DFT results

We ran WC on the (11-20) facet of yttrium orthoaluminate (R-3c, no. 167) (10.5 Å film) and found that its theoretical smallest direct gap is 4.146 eV.
We ran r2SCAN meta-GGA on the (100) surface plane of Cd3SSeTe (No. 44) (d_slab = 8.9 Å) and found that its theoretical smallest direct gap is 1.525 eV.
When ordered Sc$_{0.6}$Al$_{0.4}$N (Immm, no. 71) is calculated with DFT-LDA, the theoretical smallest direct gap is 0.956 eV.
Measurements on bulk RuSbTe (P21/c) find a band gap of 0.5 eV (thermal gap, from data above 500 K, resistivity vs temperature). When the (001) facet of arsenopyrite-type RuSbTe (P2$_{1}$/c, no. 14) (6.1 Å film) is calculated with DFT-LDA (remark: doubtful: the gap is so narrow that the bands may be crossed or inverted), the theoretical smallest direct gap is 0.060 eV.
When Pb3SnI8 (P2/m) is calculated with PBE+D3(BJ), the theoretical smallest direct gap is 1.996 eV.
Experiment gives bulk PbO (P4/nmm) a smallest direct gap of 2.84 eV (300 K, optical absorption). When a two-dimensional (2D) nanosheet of beta-lead(II) oxide (Pbcm, no. 57) (1 layer) is calculated with PBE+D3(BJ), the theoretical smallest direct gap is 2.860 eV.
Experiment gives ZnSe (F-43m) a band gap of 2.7 eV (p-type). When the (110) facet of zinc-blende ZnSe (F-43m, no. 216) (8.0 Å film) is calculated with DFT (PBEsol), the theoretical smallest direct gap is 1.909 eV.
Experimentally, MgTa2O6 (P42/mnm) has a band gap of 4.28 eV (absorption edge in optical transmission). When trirutile-type magnesium tantalate is calculated with DFT (PBEsol), the theoretical smallest direct gap is 2.921 eV.
When the (11-20) facet of ordered In$_{0.5}$Al$_{0.5}$P$_{0.5}$Sb$_{0.5}$ (R3m, no. 160) (6.4 Å film) is calculated with DFT (PBEsol), the theoretical smallest direct gap is 0.414 eV.
When the (010) facet of InAlO$_{3}$ (Cc, no. 9) (6.1 Å film) is calculated with HSE06 hybrid DFT, the theoretical smallest direct gap is 3.624 eV.
In experiments on HfO2 (phase not stated), the smallest direct gap is 5.9 eV. When polar orthorhombic hafnium oxide (Pca2$_{1}$, no. 29) is calculated with HSE06@PBE, the theoretical smallest direct gap is 6.476 eV.
We ran DFT (PBE) on the (11-20) facet of scandium aluminate (R3c, no. 161) (5.1 Å film) and found that its theoretical smallest direct gap is 3.626 eV.
When calcium nitride chloride (R-3m, no. 166) is calculated with HSE06@PBE, the theoretical smallest direct gap is 3.687 eV.
We ran DFT-LDA on the (110) facet of hafnium silicate (I4$_{1}$/amd, no. 141) (7.0 Å film) and found that its theoretical smallest direct gap is 3.973 eV.
We ran r²SCAN+D3(BJ) on a sheet of InGaSeTe (R3m) (1 layer) and found that its theoretical smallest direct gap is 2.192 eV.
When the (100) facet of InGa$_{2}$As$_{3}$ (Imm2, no. 44) (8.1 Å film) is calculated with rSCAN, the theoretical smallest direct gap is 1.406 eV.
We ran DFT (PBE) on the (110) surface of YScN2 (P4/mmm) (7.1 Å film) and found that its theoretical smallest direct gap is 0.177 eV.
Measurements on bulk TiO2 (rutile, P42/mnm) find a smallest direct gap of 3.2 eV. We ran PW91 on the (110) facet of rutile titanium dioxide (16.2 Å film) and found that its theoretical smallest direct gap is 1.694 eV.
Measurements on bulk Cs2O (R-3m) find a smallest direct gap of 2.2 eV (powder, 4.2 K, optical absorption). We ran r²SCAN+D4 on the (11-20) facet of anti-CdCl2-type cesium oxide (R-3m, no. 166) (8.3 Å film) and found that its theoretical smallest direct gap is 1.113 eV.
In the lab, bulk Zr0.5Ti0.5O2 (alloy, Pbcn) shows a band gap of 3.65 eV (diffuse reflectance at room temperature). We ran DFT (PBE) on the (001) facet of ordered Zr$_{0.5}$Ti$_{0.5}$O$_{2}$ (P2/c, no. 13) (7.7 Å film) and found that its theoretical smallest direct gap is 2.445 eV.
Experimentally, bulk SiO2 (P42/mnm) has an optical gap of 8.75 eV (single crystal, 290 K, optical absorption threshold). When the (0001) surface of α-quartz SiO2 (P3221) (7.3 Å film) is calculated with DFT-LDA, the theoretical smallest direct gap is 3.712 eV.
We ran HSE06@PBE on the (110) surface of SnSiO4 (I41/amd) (9.3 Å film) and found that its theoretical smallest direct gap is 3.396 eV.
When ordered Mg$_{0.75}$Zn$_{0.25}$O (P4/mmm, no. 123) is calculated with DFT (PBE), the theoretical smallest direct gap is 3.594 eV.
As measured, Te (P3221) has a band gap of 0.33 eV (298 K). When trigonal tellurium (P3$_{2}$21, no. 154) is calculated with HSE06 hybrid DFT, the theoretical smallest direct gap is 0.861 eV.